Relaxed structures from a DFT study of interstitial Ni in AlP (F-43m)

They can include metastable forms and reference structures, such as a clean host or a free molecule. Learned potentials proposed many of the starting structures, and made any amorphous part.

A periodic cell (Al27NiP27, charge +3, net moment 1 μB), relaxed in r2SCAN with forces of up to 0.35 eV/Å left:
55
Lattice="-8.2175 0 8.2175 0 8.2175 8.2175 -8.2175 8.2175 0" pbc="T T T"
Al -2.728 2.748 0.038
Al -0.064 0.078 0.051
Al -5.506 5.496 0.112
Al -2.715 0.08 2.701
Al -0.05 2.749 2.712
Al -5.485 2.753 2.769
Al -8.217 5.49 2.766
Al -2.763 5.486 2.767
Al -5.492 8.217 2.768
P -4.125 4.111 4.129
P -6.856 6.845 4.127
P -9.588 9.597 4.14
Al -5.492 0.082 5.491
Al -8.214 2.752 5.497
Al -2.766 2.754 5.489
Al -10.872 5.493 5.478
Al -5.491 5.487 5.496
Al -0.11 5.491 5.506
Al -8.213 8.219 5.492
Al -2.762 8.216 5.496
Al -5.487 10.9 5.495
P -6.859 4.111 6.861
P -4.123 6.846 6.86
P -9.589 6.862 6.873
P -12.329 9.581 6.87
P -6.867 9.588 6.873
P -9.616 12.307 6.876
Al -5.493 2.753 8.215
Al -8.217 5.491 8.22
Al -2.763 5.49 8.22
Al -10.96 8.229 8.241
Al -5.489 8.218 8.219
Al -8.234 10.962 8.239
P -9.604 4.142 9.595
P -12.326 6.861 9.614
P -6.87 6.862 9.594
P -15.06 9.597 9.61
P -9.601 9.592 9.601
P -4.141 9.601 9.586
P -12.325 12.305 9.585
P -6.871 12.306 9.621
P -9.6 15.051 9.603
Al -5.476 5.49 10.871
Al -8.239 8.232 10.962
Al -10.963 10.96 10.968
P -9.607 6.86 12.329
P -12.329 9.583 12.334
P -6.868 9.582 12.33
P -9.58 12.304 12.328
P -12.32 15.038 12.335
P -15.053 12.35 12.367
Ni -13.723 13.816 13.689
P -9.613 9.601 15.06
P -12.356 12.363 15.062
P -15.081 15.038 15.096

A periodic cell (Al64NiP64, charge +1, net moment 1 μB), relaxed in r2SCAN:
129
Lattice="-10.9567 0 10.9567 0 10.9567 10.9567 -10.9567 10.9567 0" pbc="T T T"
Al -2.742 2.739 0.005
Al -5.465 5.463 0.015
Al -8.219 8.218 0.053
Al -2.739 0.005 2.739
Al -5.472 2.739 2.736
Al -0.005 2.739 2.742
Al -8.214 5.469 2.746
Al -2.739 5.471 2.738
Al -10.952 8.215 2.745
Al -5.476 8.209 2.747
Al -8.217 10.951 2.747
P -4.108 4.107 4.108
P -6.847 6.842 4.109
P -9.585 9.583 4.111
P -12.324 12.322 4.11
Al -5.452 0.054 5.45
Al -8.22 2.748 5.477
Al -2.735 2.739 5.472
Al -5.478 5.474 5.478
Al -0.014 5.463 5.462
Al -13.69 8.215 5.483
Al -8.216 8.21 5.481
Al -2.746 8.209 5.476
Al -10.955 10.95 5.48
Al -5.48 10.949 5.481
Al -8.221 13.682 5.476
P -6.848 4.106 6.848
P -9.587 6.843 6.847
P -4.109 6.843 6.847
P -12.324 9.583 6.85
P -6.848 9.581 6.848
P -9.587 12.319 6.848
P -12.323 15.064 6.848
P -15.061 12.332 6.859
Al -8.218 0.047 8.216
Al -10.958 2.748 8.215
Al -5.478 2.748 8.219
Al -13.689 5.47 8.221
Al -8.217 5.476 8.217
Al -2.745 5.47 8.213
Al -16.385 8.218 8.216
Al -10.954 8.21 8.218
Al -5.481 8.21 8.216
Al -0.051 8.22 8.219
Al -8.217 10.947 8.217
Al -13.688 10.951 8.216
Al -2.746 10.951 8.217
Al -10.959 13.683 8.213
Al -5.476 13.683 8.221
Al -8.217 16.366 8.218
P -9.587 4.106 9.586
P -12.326 6.842 9.587
P -6.848 6.843 9.586
P -15.06 9.589 9.596
P -9.587 9.581 9.586
P -4.111 9.583 9.584
P -17.798 12.321 9.592
P -12.326 12.321 9.585
P -6.848 12.319 9.586
P -9.595 15.048 9.595
P -15.065 15.065 9.589
P -12.331 17.79 9.59
Al -10.982 0.054 10.983
Al -8.215 2.748 10.956
Al -10.957 5.474 10.956
Al -5.476 5.48 10.958
Al -13.689 8.209 10.959
Al -8.218 8.21 10.953
Al -2.744 8.215 10.951
Al -10.955 10.95 10.953
Al -5.479 10.95 10.954
Al -16.426 10.956 10.966
Al -13.695 13.691 10.954
Al -8.214 13.682 10.959
Al -10.96 16.422 10.959
P -12.326 4.106 12.326
P -15.066 6.847 12.325
P -9.588 6.843 12.324
P -17.795 9.59 12.332
P -12.325 9.583 12.323
P -6.85 9.583 12.323
P -20.531 12.332 12.331
P -15.061 12.326 12.33
P -9.587 12.321 12.325
P -4.11 12.322 12.323
P -17.8 15.065 12.325
P -12.329 15.06 12.327
P -6.849 15.063 12.324
P -15.062 17.807 12.329
P -9.591 17.789 12.332
P -12.32 20.537 12.319
Al -8.221 5.47 13.687
Al -10.96 8.21 13.686
Al -5.483 8.215 13.689
Al -13.696 10.947 13.695
Al -8.217 10.952 13.687
Al -16.437 13.69 13.696
Al -10.955 13.691 13.694
Al -13.696 16.43 13.696
P -12.326 6.848 15.065
P -15.067 9.582 15.067
P -9.597 9.59 15.058
P -17.805 12.321 15.066
P -12.331 12.326 15.06
P -6.86 12.333 15.059
P -20.541 15.064 15.067
P -15.064 15.059 15.063
P -9.591 15.065 15.065
P -17.801 17.789 15.058
P -12.33 17.807 15.062
P -15.072 20.537 15.071
Al -8.215 8.22 16.38
Al -10.965 10.956 16.425
Al -13.697 13.691 16.436
Al -16.432 16.423 16.432
Al -10.959 16.437 16.433
P -12.331 9.589 17.795
P -15.066 12.321 17.805
P -9.594 12.322 17.797
P -17.796 15.048 17.796
P -12.327 15.065 17.8
P -20.525 17.796 17.82
P -15.06 17.79 17.8
P -17.785 20.533 17.783
Ni -19.179 19.301 19.164
P -12.33 12.332 20.532
P -15.068 15.064 20.542
P -17.823 17.798 20.527
P -20.561 20.532 20.564

A periodic cell (Al64NiP64, charge +1, net moment 1 μB), relaxed in r2SCAN:
129
Lattice="-10.9567 0 10.9567 0 10.9567 10.9567 -10.9567 10.9567 0" pbc="T T T"
Al -5.477 5.475 0.003
Al -8.215 8.213 0.007
Al -10.954 10.953 0.004
Al -5.477 2.747 2.743
Al -8.216 5.478 2.742
Al -2.746 5.472 2.738
Al -10.951 8.213 2.743
Al -5.479 8.213 2.742
Al -13.687 10.953 2.74
Al -8.216 10.951 2.742
Al -10.955 13.686 2.74
P -4.108 4.109 4.115
P -6.846 6.845 4.111
P -9.585 9.584 4.112
P -12.326 12.325 4.111
Al -8.215 2.748 5.482
Al -10.955 5.474 5.48
Al -5.476 5.481 5.481
Al -13.688 8.21 5.483
Al -8.217 8.213 5.478
Al -2.743 8.217 5.476
Al -16.426 10.954 5.489
Al -10.954 10.953 5.477
Al -5.477 10.952 5.48
Al -13.694 13.694 5.482
Al -8.211 13.684 5.486
Al -10.954 16.426 5.486
P -6.842 4.109 6.849
P -9.587 6.845 6.848
P -12.325 9.587 6.847
P -6.849 9.585 6.849
P -9.587 12.323 6.849
P -4.105 6.851 6.852
P -15.062 12.326 6.854
P -12.325 15.064 6.853
Al -10.961 2.738 8.222
Al -8.22 5.472 8.21
Al -16.43 8.21 8.227
Al -10.96 8.212 8.208
Al -5.482 8.216 8.214
Al -19.174 10.953 8.228
Al -13.694 10.951 8.221
Al -8.216 10.955 8.21
Al -16.434 13.694 8.222
Al -10.953 13.693 8.22
Al -13.694 16.434 8.22
Al -8.21 16.428 8.228
Al -10.952 19.174 8.227
P -9.582 4.108 9.59
P -6.847 6.834 9.587
P -12.329 6.851 9.584
P -15.067 9.586 9.59
P -9.599 9.593 9.58
P -4.114 9.581 9.593
P -17.803 12.324 9.589
P -12.328 12.328 9.587
P -6.857 12.331 9.585
P -15.061 15.063 9.59
P -9.589 15.068 9.59
P -12.328 17.808 9.587
Al -10.982 5.458 10.929
Al -8.209 8.238 10.9
Al -5.454 11.006 10.931
Al -13.691 2.739 10.953
Al -13.706 8.211 10.954
Al -16.436 10.953 10.961
Al -10.962 10.96 10.953
Al -19.174 13.685 10.959
Al -13.695 13.693 10.962
Al -8.217 13.707 10.956
Al -16.429 16.426 10.96
Al -10.956 16.439 10.958
Al -13.689 19.174 10.963
P -12.323 4.109 12.332
P -15.066 6.845 12.328
P -9.573 6.81 12.342
P -17.802 9.584 12.33
P -12.335 9.592 12.316
P -6.817 9.578 12.326
P -20.542 12.322 12.329
P -15.065 12.322 12.329
P -9.592 12.33 12.321
P -4.105 12.332 12.337
P -17.792 15.05 12.324
P -12.325 15.068 12.325
P -6.847 15.064 12.329
P -15.054 17.793 12.325
P -9.585 17.801 12.33
P -12.322 20.541 12.331
Ni -8.378 8.354 13.529
Al -11.014 8.236 13.704
Al -13.703 10.955 13.699
Al -8.219 11.007 13.693
Al -16.429 13.684 13.704
Al -10.958 13.706 13.697
Al -19.161 16.371 13.711
Al -13.687 16.428 13.704
Al -16.382 19.166 13.704
P -12.327 6.835 15.069
P -15.065 9.585 15.065
P -9.586 9.574 15.097
P -17.803 12.32 15.069
P -12.329 12.331 15.058
P -6.842 12.323 15.074
P -20.548 15.05 15.079
P -15.066 15.064 15.069
P -9.586 15.063 15.066
P -17.818 17.814 15.054
P -12.322 17.801 15.069
P -15.056 20.547 15.076
Al -13.697 13.697 16.443
Al -16.425 16.424 16.447
Al -10.98 11.005 16.459
Al -19.166 19.165 16.492
P -12.32 9.581 17.8
P -15.065 12.323 17.806
P -9.577 12.331 17.809
P -17.802 15.064 17.805
P -12.324 15.063 17.807
P -20.546 17.792 17.818
P -15.065 17.803 17.805
P -17.794 20.548 17.817
Al -13.694 10.962 19.176
Al -16.428 13.696 19.174
Al -13.697 16.427 19.174
P -12.323 12.323 20.547
P -15.064 15.063 20.547
P -17.802 17.802 20.549
P -20.541 20.541 20.55

A periodic cell (Al64NiP64, charge +1, net moment 1 μB), relaxed in r2SCAN:
129
Lattice="-10.9567 0 10.9567 0 10.9567 10.9567 -10.9567 10.9567 0" pbc="T T T"
Al -2.739 2.74 0.001
Al -5.479 2.74 2.742
Al -2.738 5.479 2.742
Al -5.485 8.218 2.733
Al -10.954 13.695 2.741
P -4.106 4.108 4.109
P -6.848 6.832 4.106
P -9.602 9.598 4.092
P -12.33 12.33 4.106
Al -8.208 8.246 5.406
Al -5.474 5.469 5.482
Al -2.734 8.217 5.485
Al -10.964 10.962 5.473
Al -13.696 13.695 5.482
P -6.838 4.095 6.845
P -4.1 6.835 6.846
P -12.343 9.598 6.834
P -15.07 12.325 6.846
P -9.595 12.331 6.843
P -12.327 15.07 6.845
P -9.578 6.798 6.861
P -6.815 9.575 6.851
Ni -8.483 8.412 7.945
Al -8.2 5.42 8.236
Al -11.03 8.243 8.226
Al -5.427 8.205 8.23
Al -13.711 10.959 8.218
Al -8.22 11.01 8.214
Al -16.431 13.685 8.225
Al -10.961 13.708 8.216
Al -13.69 16.428 8.225
Al -8.217 16.435 8.22
Al -10.954 19.17 8.22
P -9.591 4.094 9.598
P -12.33 6.832 9.59
P -6.856 6.856 9.581
P -15.068 9.585 9.585
P -9.583 9.571 9.62
P -4.1 9.591 9.598
P -17.805 12.321 9.589
P -12.331 12.332 9.575
P -6.842 12.324 9.596
P -15.067 15.063 9.59
P -9.587 15.063 9.586
P -12.324 17.801 9.589
Al -16.434 5.481 10.958
Al -10.954 5.468 10.963
Al -13.702 8.218 10.953
Al -8.206 8.203 11.012
Al -16.437 10.951 10.956
Al -10.981 11.005 10.974
Al -5.47 10.954 10.966
Al -19.169 13.685 10.963
Al -13.699 13.693 10.962
Al -8.217 13.705 10.959
Al -16.425 16.424 10.968
Al -10.957 16.431 10.955
Al -13.689 19.168 10.96
Al -8.219 19.172 10.952
P -12.328 4.108 12.331
P -9.59 6.834 12.338
P -15.064 6.851 12.329
P -17.808 9.585 12.324
P -12.319 9.58 12.318
P -6.839 9.592 12.337
P -20.548 12.325 12.323
P -15.067 12.319 12.326
P -9.58 12.332 12.328
P -4.107 12.33 12.33
P -17.803 15.063 12.327
P -12.326 15.062 12.325
P -6.845 15.067 12.326
P -15.065 17.804 12.328
P -9.589 17.803 12.322
P -12.328 20.546 12.323
Al -10.951 8.217 13.703
Al -19.176 10.959 13.681
Al -13.696 10.959 13.696
Al -8.221 10.953 13.704
Al -2.74 10.954 13.696
Al -16.429 13.694 13.693
Al -10.964 13.694 13.698
Al -19.168 16.427 13.705
Al -13.7 16.425 13.692
Al -8.224 16.43 13.685
Al -16.433 19.167 13.704
Al -10.962 19.171 13.679
P -12.329 6.854 15.065
P -15.074 9.58 15.071
P -9.586 9.585 15.072
P -17.819 12.333 15.06
P -12.325 12.32 15.067
P -6.85 12.326 15.063
P -20.548 15.07 15.068
P -15.067 15.063 15.067
P -9.585 15.066 15.067
P -17.804 17.801 15.071
P -12.335 17.814 15.058
P -15.07 20.545 15.064
Al -10.958 5.485 16.436
Al -16.419 11.006 16.406
Al -10.954 10.953 16.44
Al -5.484 10.955 16.436
Al -19.177 13.708 16.434
Al -13.693 13.694 16.428
Al -8.219 13.687 16.436
Al -16.437 16.431 16.438
Al -10.991 16.418 16.397
Al -19.173 19.17 16.441
Al -13.713 19.171 16.431
P -12.323 9.585 17.808
P -15.065 12.331 17.811
P -9.586 12.326 17.807
P -17.806 15.063 17.807
P -12.324 15.068 17.805
P -20.543 17.802 17.808
P -15.069 17.802 17.805
P -17.805 20.543 17.806
Al -13.691 10.954 19.172
Al -16.435 13.703 19.176
Al -10.957 13.688 19.173
Al -13.706 16.43 19.169
Al -16.439 19.171 19.174
Al -19.174 21.909 19.175
P -12.33 12.327 20.542
P -15.066 15.067 20.547
P -17.804 17.803 20.545
P -20.544 20.543 20.544
Al -10.958 10.955 21.908

A periodic cell (Al27NiP27), relaxed in r2SCAN with forces of up to 0.15 eV/Å left:
55
Lattice="-8.2175 0 8.2175 0 8.2175 8.2175 -8.2175 8.2175 0" pbc="T T T"
Al -2.738 0.025 2.716
P -4.117 4.124 4.098
P -6.859 6.863 4.094
P -9.594 9.599 4.1
Al -2.75 2.747 5.469
Al -5.487 5.493 5.466
Al -0.008 5.487 5.48
Al -8.226 8.224 5.469
P -6.855 4.124 6.835
P -9.598 6.858 6.839
P -4.116 6.861 6.837
P -12.334 9.595 6.838
P -6.859 9.598 6.841
P -9.597 12.333 6.841
Al -8.235 0.023 8.214
Al -5.485 2.748 8.205
Al -8.222 5.491 8.209
Al -2.746 5.488 8.208
Al -10.965 8.227 8.207
Al -5.488 8.223 8.208
Al -8.229 10.964 8.209
Al -5.498 13.709 8.217
P -9.597 4.123 9.576
P -12.333 6.859 9.574
P -6.853 6.858 9.582
P -15.072 9.598 9.577
P -9.595 9.594 9.576
P -4.119 9.601 9.572
P -12.331 12.334 9.576
P -6.859 12.33 9.58
P -9.594 15.08 9.576
Al -8.232 2.745 10.939
Al -10.963 5.492 10.949
Al -5.474 5.489 10.945
Al -13.702 8.226 10.946
Al -8.224 8.225 10.947
Al -10.963 10.964 10.943
Al -8.226 13.704 10.946
Al -5.487 10.963 10.951
P -9.588 6.857 12.319
P -12.331 9.6 12.314
P -6.856 9.592 12.317
P -15.076 12.333 12.312
P -9.595 12.332 12.313
P -12.312 15.096 12.3
Ni -13.753 13.828 13.614
Al -10.963 8.223 13.683
Al -5.483 8.227 13.685
Al -13.706 10.957 13.684
Al -8.221 10.965 13.683
Al -10.958 13.711 13.673
P -12.344 12.353 15.048
P -9.598 9.601 15.051
P -15.084 15.092 15.074
Al -10.965 10.969 16.423

A periodic cell (Al27NiP27, charge +1, net moment 1 μB), relaxed in HSE06 with forces of up to 0.17 eV/Å left:
55
Lattice="-8.2175 0 8.2175 0 8.2175 8.2175 -8.2175 8.2175 0" pbc="T T T"
Al -0.044 0.064 0.048
Al -2.733 2.732 0.034
Al -5.496 5.487 0.071
Al -2.716 0.065 2.719
Al -0.03 2.733 2.735
Al -5.492 2.751 2.761
Al -8.227 5.487 2.757
Al -2.757 5.477 2.76
Al -5.491 8.212 2.761
P -4.125 4.117 4.126
P -6.859 6.85 4.123
P -9.59 9.603 4.14
Al -5.491 0.059 5.492
Al -8.224 2.75 5.491
Al -2.758 2.751 5.493
Al -10.915 5.488 5.487
Al -5.491 5.481 5.494
Al -0.068 5.489 5.499
Al -8.222 8.211 5.492
Al -2.758 8.212 5.493
Al -5.49 10.895 5.494
P -6.858 4.114 6.86
P -9.595 6.862 6.87
P -4.121 6.85 6.861
P -12.331 9.594 6.867
P -6.872 9.585 6.874
P -9.607 12.326 6.87
Al -5.488 2.749 8.225
Al -8.223 5.48 8.223
Al -2.753 5.486 8.229
Al -10.966 8.221 8.237
Al -5.49 8.211 8.223
Al -8.233 10.96 8.236
P -9.598 4.129 9.599
P -12.33 6.859 9.609
P -6.871 6.863 9.595
P -15.061 9.604 9.61
P -9.599 9.593 9.6
P -4.139 9.602 9.593
P -12.33 12.325 9.593
P -6.869 12.326 9.61
P -9.599 15.074 9.6
Al -5.483 5.49 10.912
Al -8.235 8.223 10.967
Al -10.964 10.957 10.967
P -9.606 6.86 12.332
P -12.328 9.585 12.331
P -6.868 9.595 12.333
P -15.068 12.327 12.348
P -9.593 12.326 12.332
P -12.309 15.083 12.308
Ni -13.712 13.833 13.7
P -9.607 9.603 15.064
P -12.348 12.328 15.072
P -15.106 15.08 15.11

A periodic cell (Al27NiP27), relaxed in HSE06:
55
Lattice="-8.2175 0 8.2175 0 8.2175 8.2175 -8.2175 8.2175 0" pbc="T T T"
Al -8.216 10.92 2.716
P -4.099 4.098 4.1
P -6.837 6.839 4.101
P -9.576 9.567 4.103
Al -5.467 0.009 5.47
Al -5.469 5.465 5.472
Al 0 5.469 5.469
Al -8.202 8.204 5.477
Al -10.943 10.944 5.468
P -6.839 4.099 6.842
P -9.58 6.84 6.841
P -4.099 6.84 6.84
P -12.31 9.582 6.844
P -6.836 9.586 6.839
P -9.574 12.316 6.841
Al -13.682 5.466 8.217
Al -8.208 5.47 8.211
Al -10.943 8.207 8.211
Al -5.473 8.204 8.208
Al -13.683 10.948 8.212
Al -8.206 10.944 8.209
Al -2.71 10.919 8.221
Al -10.951 13.679 8.208
Al -8.207 16.416 8.211
P -9.573 4.095 9.579
P -12.312 6.842 9.58
P -6.84 6.841 9.582
P -15.049 9.566 9.574
P -9.578 9.582 9.579
P -4.098 9.567 9.581
P -12.318 12.318 9.587
P -6.837 12.315 9.575
P -9.572 15.042 9.577
Al -10.946 5.464 10.948
Al -8.209 8.209 10.946
Al -5.466 10.944 10.945
Al -10.934 16.416 10.939
Al -13.679 8.205 10.955
Al -10.948 10.946 10.951
Al -13.687 13.681 10.954
Al -8.203 13.677 10.954
P -9.579 6.843 12.313
P -12.32 9.588 12.321
P -6.842 9.582 12.313
P -15.087 12.319 12.301
P -9.583 12.317 12.32
P -12.32 15.078 12.318
Ni -13.616 13.567 13.64
Al -10.952 8.206 13.682
Al -8.208 10.948 13.686
Al -13.686 10.962 13.687
Al -10.951 13.683 13.69
P -15.047 15.063 15.048
P -9.57 9.566 15.051
P -12.297 12.312 15.088

A periodic cell (Al27NiP27, charge +4, net moment 4 μB), relaxed in HSE06:
55
Lattice="-8.2175 0 8.2175 0 8.2175 8.2175 -8.2175 8.2175 0" pbc="T T T"
Al -0.062 0.068 0.058
Al -2.705 2.737 0.056
Al -5.499 5.476 0.135
Al -2.709 0.073 2.699
Al -0.063 2.718 2.7
Al -5.489 2.752 2.76
Al -8.223 5.483 2.766
Al -2.766 5.497 2.767
Al -5.492 8.231 2.773
P -4.125 4.113 4.132
P -6.865 6.846 4.121
P -9.588 9.595 4.137
Al -5.493 0.102 5.489
Al -2.758 2.747 5.477
Al -8.224 2.751 5.495
Al -10.857 5.483 5.485
Al -5.492 5.504 5.492
Al -0.127 5.488 5.501
Al -8.214 8.231 5.489
Al -2.768 8.239 5.496
Al -5.489 10.891 5.499
P -6.854 4.113 6.857
P -9.583 6.866 6.867
P -4.118 6.852 6.864
P -12.313 9.592 6.887
P -6.872 9.588 6.868
P -9.612 12.307 6.887
Al -5.5 2.749 8.219
Al -8.214 5.498 8.216
Al -2.762 5.487 8.215
Al -5.486 8.239 8.209
Al -8.232 10.956 8.243
Al -10.951 8.224 8.25
P -9.593 4.157 9.607
P -12.335 6.867 9.62
P -6.862 6.877 9.585
P -15.06 9.596 9.613
P -9.603 9.589 9.601
P -4.135 9.608 9.59
P -12.314 12.309 9.586
P -6.883 12.308 9.622
P -9.599 15.055 9.604
Al -5.48 5.488 10.849
Al -8.245 8.234 10.953
Al -10.96 10.958 10.968
P -9.614 6.874 12.339
P -12.334 9.59 12.335
P -6.877 9.594 12.326
P -15.078 12.348 12.337
P -9.585 12.309 12.324
P -12.327 15.045 12.341
Ni -13.726 13.715 13.68
P -9.607 9.604 15.07
P -12.347 12.352 15.08
P -15.069 15.041 15.09

A periodic cell (Al27NiP27, charge +3, net moment 3 μB), relaxed in HSE06 with forces of up to 0.17 eV/Å left:
55
Lattice="-8.2175 0 8.2175 0 8.2175 8.2175 -8.2175 8.2175 0" pbc="T T T"
Al -0.052 0.053 0.058
Al -2.709 2.726 0.052
Al -5.509 5.491 0.129
Al -2.72 0.058 2.701
Al -0.061 2.728 2.703
Al -5.494 2.754 2.765
Al -8.229 5.487 2.763
Al -2.763 5.496 2.774
Al -5.498 8.23 2.77
P -4.123 4.103 4.129
P -6.865 6.846 4.127
P -9.603 9.601 4.126
Al -5.491 0.093 5.5
Al -2.76 2.75 5.498
Al -8.214 2.753 5.489
Al -10.87 5.496 5.473
Al -5.488 5.494 5.492
Al -0.112 5.495 5.513
Al -8.23 8.233 5.487
Al -2.756 8.234 5.5
Al -5.492 10.892 5.491
P -6.854 4.107 6.858
P -4.119 6.846 6.864
P -9.59 6.863 6.872
P -12.328 9.596 6.871
P -6.871 9.585 6.867
P -9.615 12.312 6.871
Al -5.486 2.751 8.218
Al -8.215 5.493 8.214
Al -2.75 5.487 8.224
Al -10.97 8.237 8.236
Al -5.484 8.235 8.218
Al -8.238 10.967 8.238
P -9.606 4.148 9.598
P -12.329 6.865 9.622
P -6.868 6.865 9.583
P -15.063 9.602 9.604
P -9.603 9.587 9.603
P -4.137 9.607 9.596
P -12.322 12.311 9.575
P -6.88 12.311 9.625
P -9.6 15.06 9.602
Al -5.473 5.486 10.855
Al -8.227 8.241 10.964
Al -10.964 10.971 10.966
P -9.606 6.868 12.335
P -12.327 9.586 12.334
P -6.867 9.593 12.333
P -15.076 12.346 12.334
P -9.583 12.311 12.334
P -12.338 15.056 12.337
Ni -13.71 13.709 13.692
P -9.596 9.601 15.07
P -12.341 12.35 15.092
P -15.068 15.052 15.084

A periodic cell (Al27NiP27, charge +2), relaxed in HSE06 with forces of up to 0.14 eV/Å left:
55
Lattice="-8.2175 0 8.2175 0 8.2175 8.2175 -8.2175 8.2175 0" pbc="T T T"
Al -2.739 2.744 0.034
Al -0.059 0.108 0.056
Al -5.495 5.494 0.085
Al -2.707 0.107 2.715
Al -0.026 2.746 2.735
Al -5.486 2.76 2.763
Al -8.213 5.49 2.769
Al -2.758 5.476 2.759
Al -5.488 8.202 2.765
P -4.123 4.117 4.124
P -6.853 6.848 4.13
P -9.58 9.605 4.154
Al -5.494 0.105 5.493
Al -8.222 2.76 5.498
Al -2.76 2.761 5.487
Al -10.9 5.488 5.491
Al -5.49 5.477 5.492
Al -0.084 5.496 5.498
Al -8.217 8.203 5.495
Al -2.763 8.201 5.49
Al -5.488 10.868 5.495
P -6.858 4.117 6.858
P -4.128 6.847 6.855
P -9.594 6.858 6.876
P -12.322 9.592 6.876
P -6.873 9.572 6.876
P -9.606 12.316 6.876
Al -5.496 2.759 8.221
Al -8.225 5.473 8.224
Al -2.767 5.49 8.217
Al -10.955 8.225 8.244
Al -5.491 8.203 8.22
Al -8.23 10.951 8.234
P -9.601 4.126 9.601
P -12.323 6.859 9.606
P -6.877 6.858 9.593
P -15.048 9.6 9.616
P -9.601 9.602 9.601
P -4.15 9.601 9.588
P -12.328 12.315 9.594
P -6.871 12.317 9.607
P -9.6 15.052 9.602
Al -5.485 5.497 10.9
Al -8.243 8.226 10.956
Al -10.968 10.951 10.971
P -9.605 6.86 12.323
P -12.325 9.571 12.328
P -6.879 9.595 12.322
P -9.592 12.317 12.326
P -12.319 15.053 12.325
P -15.045 12.319 12.377
Ni -13.713 13.86 13.696
P -9.62 9.604 15.049
P -12.371 12.322 15.045
P -15.094 15.054 15.095

A periodic cell (Al27NiP27, charge +2, net moment 2 μB), relaxed in HSE06:
55
Lattice="-8.2175 0 8.2175 0 8.2175 8.2175 -8.2175 8.2175 0" pbc="T T T"
Al -0.054 0.062 0.053
Al -2.711 2.736 0.055
Al -5.499 5.492 0.134
Al -2.715 0.063 2.708
Al -0.061 2.734 2.704
Al -5.485 2.749 2.77
Al -8.212 5.486 2.772
Al -2.771 5.484 2.774
Al -5.494 8.221 2.77
P -4.13 4.118 4.132
P -6.856 6.862 4.128
P -9.592 9.603 4.135
Al -5.49 0.095 5.494
Al -8.213 2.748 5.497
Al -2.767 2.747 5.486
Al -10.851 5.494 5.484
Al -5.492 5.488 5.492
Al -0.13 5.489 5.503
Al -8.214 8.22 5.489
Al -2.766 8.22 5.497
Al -5.494 10.888 5.49
P -6.852 4.116 6.854
P -9.582 6.876 6.876
P -4.124 6.858 6.855
P -12.326 9.594 6.875
P -6.866 9.595 6.868
P -9.618 12.311 6.874
Al -5.496 2.746 8.216
Al -8.209 5.485 8.211
Al -2.768 5.484 8.214
Al -10.961 8.223 8.241
Al -5.485 8.219 8.213
Al -8.231 10.953 8.235
P -9.601 4.161 9.598
P -12.326 6.875 9.621
P -6.871 6.876 9.582
P -15.065 9.604 9.611
P -9.597 9.596 9.603
P -4.137 9.606 9.591
P -12.324 12.31 9.584
P -6.874 12.314 9.62
P -9.6 15.051 9.601
Al -5.48 5.49 10.849
Al -8.236 8.221 10.965
Al -10.964 10.952 10.97
P -9.617 6.873 12.329
P -12.333 9.595 12.336
P -6.871 9.593 12.328
P -9.582 12.314 12.329
P -15.076 12.351 12.338
P -12.329 15.048 12.338
Ni -13.714 13.721 13.699
P -9.608 9.606 15.066
P -12.338 12.355 15.083
P -15.081 15.046 15.088

A periodic cell (Al27NiP27, charge +1, net moment 1 μB), relaxed in DD-RSH-CAM with forces of up to 0.27 eV/Å left:
55
Lattice="-8.2175 0 8.2175 0 8.2175 8.2175 -8.2175 8.2175 0" pbc="T T T"
Al -0.043 0.053 0.047
Al -2.728 2.727 0.037
Al -5.492 5.487 0.079
Al -2.719 0.054 2.721
Al -0.033 2.728 2.73
Al -5.491 2.75 2.759
Al -8.225 5.489 2.758
Al -2.757 5.48 2.76
Al -5.493 8.214 2.761
P -4.121 4.115 4.123
P -6.859 6.855 4.127
P -9.592 9.605 4.131
Al -5.492 0.065 5.492
Al -2.756 2.748 5.493
Al -8.224 2.751 5.493
Al -10.908 5.487 5.492
Al -5.489 5.481 5.491
Al -0.075 5.489 5.494
Al -8.225 8.217 5.49
Al -2.757 8.215 5.496
Al -5.489 10.891 5.493
P -6.858 4.118 6.86
P -9.589 6.863 6.871
P -4.124 6.855 6.861
P -12.331 9.598 6.871
P -6.869 9.584 6.871
P -9.606 12.327 6.871
Al -5.491 2.75 8.226
Al -8.226 5.477 8.226
Al -2.755 5.489 8.227
Al -10.963 8.223 8.235
Al -5.487 8.217 8.227
Al -8.233 10.956 8.235
P -9.601 4.125 9.603
P -12.328 6.866 9.611
P -6.871 6.864 9.588
P -15.066 9.602 9.608
P -9.601 9.595 9.602
P -4.13 9.604 9.595
P -12.329 12.328 9.592
P -6.87 12.327 9.608
P -9.599 15.077 9.601
Al -5.489 5.489 10.904
Al -8.234 8.223 10.965
Al -10.967 10.959 10.969
P -9.609 6.866 12.33
P -12.329 9.584 12.331
P -6.872 9.6 12.331
P -15.083 12.319 12.334
P -9.592 12.328 12.331
P -12.305 15.095 12.304
Ni -13.711 13.793 13.703
P -9.606 9.602 15.069
P -12.333 12.319 15.087
P -15.112 15.095 15.115
